{"formula": "rock-salt AgCl", "sg": "Fm-3m", "case": "(110) surface, 9.6 Å film", "xc": "r²SCAN", "calculated minimum direct band gap [eV]": 1.524, "experiment": "bulk AgCl (Fm-3m): smallest direct gap 5.15 eV (single crystal, direct transition at zone centre)"}
{"formula": "ordered In0.75Ga0.25N", "sg": "Cm, #8", "xc": "HSEsol", "calculated minimum direct band gap [eV]": 1.005}
{"formula": "Sb3GaSeS3Te2", "sg": "Cm, #8", "case": "two-dimensional (2D) nanosheet, 1 ML", "xc": "HSE06@PBE", "calculated minimum direct band gap [eV]": 0.959}
{"formula": "ordered In0.75Al0.25P", "sg": "P3m1, #156", "case": "(11-20) facet, film thickness 4.1 Å", "xc": "PBEsol+D3", "calculated minimum direct band gap [eV]": 2.090, "experiment": "In0.75Al0.25P (alloy, P63mc): band gap 2.05 eV (nanostructure, 300 K, cathodoluminescence)"}
{"formula": "Ga2NP", "sg": "Pmn21, #31", "case": "(100) facet, film thickness 7.0 Å", "xc": "GGA-PBE", "calculated minimum direct band gap [eV]": 2.070}
{"formula": "ordered Ge0.5Si0.5O2", "sg": "P21, #4", "case": "(001) facet, film thickness 21.1 Å", "xc": "PBEsol+D3", "calculated minimum direct band gap [eV]": 2.950}
{"formula": "wurtzite BP", "case": "(11-20) facet, film thickness 14.4 Å", "xc": "HSE06@PBE", "calculated minimum direct band gap [eV]": 2.002, "experiment": "BP (F-43m): smallest direct gap 4.25 eV (film, photo- and electroreflectance)"}
{"formula": "γ-GaSe", "sg": "R3m, #160", "case": "two-dimensional (2D) nanosheet, 3-layer", "xc": "HSE06@PBE", "calculated minimum direct band gap [eV]": 1.979, "experiment": "GaSe (R3m): band gap 2.3 eV (film, doped, 3 layers, 77 K, Scanning tunnelling spectroscopy)"}
{"formula": "orthorhombic GeS", "case": "two-dimensional (2D) nanosheet, 2-layer", "xc": "rev-vdW-DF2", "calculated minimum direct band gap [eV]": 1.401, "experiment": "bulk GeS (Pnma): smallest direct gap 1.6 eV (single crystal, room-temperature absorption)"}
{"formula": "CdCl2-type CdBr2", "case": "two-dimensional (2D) nanosheet, 2-layer", "xc": "PBE+D3", "calculated minimum direct band gap [eV]": 3.026, "experiment": "bulk CdBr2 (R-3m): band gap 4.5 eV"}
{"formula": "SnGe4Se2Te3", "sg": "Cm, #8", "case": "(010) facet, film thickness 6.2 Å", "xc": "rSCAN", "remark": "doubtful", "calculated minimum direct band gap [eV]": 0.635}
{"formula": "ordered Sn0.5Si0.5O2", "sg": "P21/c, #14", "xc": "HSE", "calculated minimum direct band gap [eV]": 3.995}
{"formula": "KF", "case": "(110) film, about 11 Å thick, with Na for the outermost K", "xc": "HSE", "calculated minimum direct band gap [eV]": 6.487}
{"formula": "ordered Mg0.5Zn0.5O", "sg": "R3m, #160", "xc": "r²SCAN", "calculated minimum direct band gap [eV]": 2.042, "experiment": "Mg0.5Zn0.5O (alloy, P63mc): band gap 4.5 eV (film)"}
{"formula": "titanium tungsten oxide TiWO5", "sg": "Pmn21, #31", "case": "(100) facet, film thickness 5.7 Å", "xc": "HSEsol", "calculated minimum direct band gap [eV]": 3.760}
{"formula": "KO3Br", "sg": "R3m, #160", "case": "(11-20) facet, film thickness 8.9 Å", "xc": "PBEsol+D3", "calculated minimum direct band gap [eV]": 4.199}
{"formula": "Ga2AlAsSb2", "sg": "Imm2, #44", "xc": "GGA-PBE", "remark": "doubtful: the gap is so narrow that the bands may be crossed or inverted", "calculated minimum direct band gap [eV]": 0.091}
{"formula": "In3PAs2", "sg": "I-4m2, #119", "xc": "HSE", "calculated minimum direct band gap [eV]": 0.686, "experiment": "In3PAs2 (alloy, F-43m): band gap 0.7 eV (0 K, transmission edge and photoluminescence)"}
{"formula": "InSbSe3", "sg": "R3m", "case": "sheet, 2 layers", "xc": "rVV10", "calculated minimum direct band gap [eV]": 0.841, "experiment": "bulk InSbSe3 (Pnma): band gap 0.92 eV (optical measurement)"}
{"formula": "hafnium oxide HfO2", "sg": "P42/nmc, #137", "xc": "HSE06@PBE", "calculated minimum direct band gap [eV]": 6.549, "experiment": "HfO2 (phase not stated): smallest direct gap 5.9 eV"}
{"formula": "Cd2PI", "sg": "P3m1, #156", "xc": "PBE0@PBE", "calculated minimum direct band gap [eV]": 1.522}
{"formula": "scheelite LaNbO4", "case": "(001) facet, film thickness 5.7 Å", "xc": "GGA-PBEsol", "calculated minimum direct band gap [eV]": 4.204, "experiment": "bulk LaNbO4 (monoclinic fergusonite, C2/c): band gap 4.35 eV (powder, UV-vis diffuse reflectance)"}
{"formula": "AgBiS2", "sg": "R-3m", "case": "(11-20) surface, 8.3 Å film", "xc": "HSE", "calculated minimum direct band gap [eV]": 2.481}
{"formula": "ordered Ge0.25Si0.75", "sg": "Pmn21, #31", "case": "(100) facet, H-capped slab of thickness 7.8 Å", "xc": "r²SCAN", "calculated minimum direct band gap [eV]": 2.325}
{"formula": "MoSeTe", "sg": "Pnma, #62", "case": "two-dimensional (2D) nanosheet, 1 ML", "xc": "r²SCAN+D3(BJ)", "calculated minimum direct band gap [eV]": 1.355}
{"formula": "wurtzite ZnO", "sg": "P63mc", "case": "(10-10) surface, 5.6 Å film", "xc": "GLLB-SC", "calculated minimum direct band gap [eV]": 3.076, "experiment": "bulk ZnO (hexagonal, P63mc): band gap 3.35 eV"}
{"formula": "ordered In0.5Ga0.5Se", "sg": "P3m1, #156", "case": "two-dimensional (2D) nanosheet, 2-layer", "xc": "PBE0@PBE", "calculated minimum direct band gap [eV]": 2.413}
{"formula": "aluminum nitride AlN", "case": "(10-10) facet, film thickness 8.1 Å", "xc": "HSE06@PBE", "calculated minimum direct band gap [eV]": 3.923, "experiment": "bulk AlN (P63mc): band gap 6.02 eV (298 K, direct)"}
{"formula": "BiSbSeTe2", "sg": "C2/m, #12", "case": "two-dimensional (2D) nanosheet, 1 ML", "xc": "HSE06@PBE", "calculated minimum direct band gap [eV]": 1.408}
{"formula": "Zn2SiO4", "sg": "Pbam, #55", "case": "(010) facet, film thickness 9.4 Å", "xc": "r²SCAN+D3(BJ)", "calculated minimum direct band gap [eV]": 2.635, "experiment": "bulk Zn2SiO4 (willemite, R-3): band gap 5.4 eV"}
{"formula": "SnO2", "sg": "P3121", "case": "(0001) surface, 10.4 Å film", "xc": "r²SCAN", "calculated minimum direct band gap [eV]": 2.262, "experiment": "bulk SnO2 (P42/mnm): band gap 3.5 eV (approximate)"}
{"formula": "C", "sg": "Fd-3m", "case": "(110) surface, 18.9 Å film, hydrogen-capped", "xc": "HSE06@PBE", "calculated minimum direct band gap [eV]": 2.663, "experiment": "bulk C (diamond, Fd-3m): smallest direct gap 7.3 eV"}